Computed values

ZrCe2Cs3S6 [C2/m] | r2SCAN+rVV10 | energy of formation -1.97 eV per atom
LiCuPu2S5 [Cmc21] | r2SCAN | energy of formation -1.50 eV per atom
Pd4Y3 [R-3] | r2SCAN | energy of formation -0.93 eV per atom [observed: formation enthalpy -650 kJ/mol (give or take 0.038, by direct-synthesis calorimetry)]
K2BaS12O12 [P2/c] | r2SCAN | energy of formation -1.29 eV per atom